formula; space group; case; experiment; theory; remark; volume [Å³/atom]
HfPtSe2Te2; Cm; -; -; vdW-DF2; -; 30
potassium rubidium palladium hydride (KRb3Pd2H4); Amm2; -; -; GGA-PBEsol; -; 22
rutile MgF2; P42/mnm; started as rutile; volume 10.87 Å³/atom (diffraction); GGA-PBEsol; -; 11
Na5InO4; C2/m; -; -; WC; -; 16
magnesium cadmium zinc telluride (MgCd2ZnTe4); I-4; -; -; PET-MAD-S 1.6 (machine-learned potential); -; 33
intermetallic Hf2PdAu; Fm-3m; -; -; PET-OMat-S (machine-learned potential); -; 19
F2IK; P6_3/mmc; under biaxial strain of +1.5% in the (10-10) plane; -; PET-MAD-S 1.6 (machine-learned potential); -; 27
intermetallic CaLi2Zn2; I4/mmm; -; -; PET-OMat-S (machine-learned potential); -; 21
tin silicide (SnSi2); I4_1/amd; -; -; SCAN; -; 24
intermetallic CrFeCoSn; F-43m; -; -; r²SCAN; doubtful: the cells may be in different spin or electronic states, so their differences needn't come from the stated change; 14
SnZnS2; P3m1; -; -; DFT-LDA; -; 22
GeLaSeY; R3m; -; -; PET-MAD-S 1.6 (machine-learned potential); -; 28
barium platinum bismuth oxide (BaPtBiO6); P312; -0.5% [11-20] uniaxial strain; -; r²SCAN; -; 16
HgMoO4; C2/c; -2.4% biaxial strain in the (100) plane; unstrained HgMoO4 (C2/c): volume 13.58 Å³/atom (diffraction); GGA-PBEsol; -; 13
HgI; I4/mmm; -; volume 34.92 Å³/atom (150 K, diffraction); r2SCAN+D3(BJ); -; 36
CMo3NRu; Imm2; -; -; GGA-PBEsol; -; 12